Simulation summary

According to r2SCAN+U, at 300 K with vibrations, Ba₄Ag₂O₇ (#14) has a V(300 K) from r2SCAN+U including phonons of 17.54 Å3/atom. According to r2SCAN+U, at 300 K with vibrations, Bi₂FeGaO₆ (#146) has a V(300 K) from r2SCAN+U including phonons of 12.52 Å3/atom. Experiment gives PbVO3 (P4mm) a volume of 13.45 Å³/atom (90 K, diffraction). At the r2SCAN+U, at 300 K with vibrations level, tetragonal PbVO₃ shows a V(300 K) from r2SCAN+U including phonons of 13.85 Å3/atom. In experiments on NiSnF6 (R-3), the volume is 13.18 Å³/atom (diffraction). According to r2SCAN+U, at 300 K with vibrations, NiSnF₆ (#148) has a V(300 K) from r2SCAN+U including phonons of 13.28 Å3/atom.